First-principles data

Within PBE0@PBE, InAlS3 (space group R3c) is found to have a calculated E_g^dir of 3.461 eV.
cristobalite silica (001) (space group P41212) (8.9 Å thin film) was studied in PBE0@PBE, where its calculated E_g^dir equals 6.450 eV. Measurements on bulk SiO2 (P42/mnm) find an optical gap of 8.75 eV (single crystal, 290 K, optical absorption threshold).
Within PW91, the (010) surface of MgZnO2 (space group C2/m) (6.0 Å film) is found to have a calculated E_g^dir of 1.137 eV. Experimentally, MgZnO2 (alloy, P63mc) has a band gap of 4.5 eV (film).
hexagonal zinc selenide (10-10) (10.3 Å thin film) was studied in HSE06@PBE, where its calculated E_g^dir equals 2.737 eV. As measured, bulk ZnSe (wurtzite, P63mc) has a band gap of 2.8 eV (0 K, direct).
The (100) surface of WHfO4 (space group Pmn21) (4.6 Å film) was studied in GGA-PBE (remark: doubtful: the gap is so narrow that the bands may be crossed or inverted), where its calculated E_g^dir equals 0.247 eV.
Within PBE+D3(BJ), trigonal Al3P2As (11-20) (space group P3m1) (3.9 Å thin film) is found to have a calculated E_g^dir of 2.277 eV.
Within r²SCAN, CaF2 (space group Fm-3m) is found to have a calculated E_g^dir of 8.328 eV. In experiments on it, the smallest direct gap is 11.7 eV (fluorite, single crystal, Γ15-Γ1 interband transition, above exciton peak, reflection spectra).
Within PBE+D3, a 2D form of rhombohedral GaInS2 (space group R3m) (layer count 2) is found to have a calculated E_g^dir of 1.537 eV.
A 2D form of tetragonal SnPbO2 (space group P4mm) (layer count 3) was studied in rev-vdW-DF2 (remark: doubtful: the gap is so narrow that the bands may be crossed or inverted), where its calculated E_g^dir equals 0.060 eV.
trigonal HgCdSeTe (11-20) (space group P3m1) (6.8 Å thin film) was studied in LDA, where its calculated E_g^dir equals 1.189 eV.
Within LDA, the (11-20) surface of MgCdSTe (space group R3m) (6.5 Å film) is found to have a calculated E_g^dir of 1.993 eV.
Within PBE+D3(BJ), 3C-gallium phosphide is found to have a calculated E_g^dir of 1.838 eV. Experimentally, it has a smallest direct gap of 2.9 eV.
tetragonal HZO (100) (space group I-4m2) (8.0 Å thin film) was studied in GGA-PBE, where its calculated E_g^dir equals 4.339 eV.
The (100) surface of InI (space group Cmcm) (4.7 Å film) was studied in PBE0@PBE, where its calculated E_g^dir equals 3.368 eV.
cubic scandium nitride (110) (6.3 Å thin film) was studied in AM05, where its calculated E_g^dir equals 1.034 eV. Experiment gives bulk ScN (rock-salt, Fm-3m) a smallest direct gap of 2.1 eV.
A 2D form of trigonal ScLaTe3 (space group P3m1) (1 monolayer) was studied in HSE, where its calculated E_g^dir equals 1.923 eV.
Within HSE, the (010) surface of InAl2P3 (space group Imm2) (11.9 Å film) is found to have a calculated E_g^dir of 2.451 eV.
Within GGA-PBEsol, monoclinic GeSi2N4 (010) (space group P21/m) (7.4 Å thin film) is found to have a calculated E_g^dir of 1.029 eV.
Within GGA-PBEsol, 4H-zinc sulfide (11-20) (7.6 Å thin film) is found to have a calculated E_g^dir of 2.640 eV. When bulk ZnS (4H, P63mc) is measured, the band gap is 3.85 eV.
Within LDA, In4TeSeS2 (space group Cm) is found to have a calculated E_g^dir of 0.283 eV.
Within PBE+D3(BJ), a sheet of GaSe (space group P-6m2) (1 layer) is found to have a calculated E_g^dir of 2.140 eV. Experimentally, bulk GaSe (ε, P-6m2) has a smallest direct gap of 2.03 eV (single crystal, optical absorption).
tetragonal SnSrN2 (100) (space group P4/nmm) (4.0 Å thin film) was studied in HSE03, where its calculated E_g^dir equals 1.257 eV.
Within GGA-PBEsol, CuPt-ordered GaInP2 (11-20) (4.0 Å thin film) is found to have a calculated E_g^dir of 0.802 eV. Experimentally, bulk Ga0.5In0.5P (CuPt-ordered, R3m) has a band gap of 1.85 eV (298 K, ordered alloy, smallest gap observed).
A 2D form of rhombohedral GST124 (space group R3m) (1 monolayer) was studied in GGA-PBE, where its calculated E_g^dir equals 0.572 eV.
Within GGA-PBE, cubic gallium arsenide (110) (14.2 Å thin film) is found to have a calculated E_g^dir of 0.765 eV. In experiments on bulk GaAs (sphalerite, F-43m), the band gap is 1.43 eV (at Γ).
Within HSE06@PBE, monoclinic AlBN2 (space group Cm) is found to have a calculated E_g^dir of 4.063 eV.
A sheet of BP (space group P-6m2) (1 layer) was studied in LDA, where its calculated E_g^dir equals 0.808 eV. In experiments on BP (F-43m), the smallest direct gap is 4.25 eV (film, photo- and electroreflectance).
Within HSE06@PBE, orthorhombic lanthanum tantalate (space group Cmc21) is found to have a calculated E_g^dir of 5.360 eV.
Within r²SCAN+D3(BJ), orthorhombic AlIn2Sb2As (100) (space group Imm2) (8.8 Å thin film) is found to have a calculated E_g^dir of 1.222 eV.
monoclinic KSbS2 (001) (space group C2/c) (11.9 Å thin film) was studied in HSE06@PBE, where its calculated E_g^dir equals 2.162 eV. In experiments on bulk KSbS2 (C2/c), the band gap is 1.67 eV (polycrystal, 300 K, database entry flagged as not calculated).
Within HSE, a 2D form of monoclinic CdPbI4 (space group P2/m) (1 monolayer) is found to have a calculated E_g^dir of 3.439 eV.
The (010) surface of α-V2O5 (space group Pmmn) (17.3 Å film) was studied in GGA-PBE, where its calculated E_g^dir equals 1.480 eV. In the lab, bulk V2O5 (Pmmn) shows a smallest direct gap of 2.3 eV (powder, diffuse reflectance).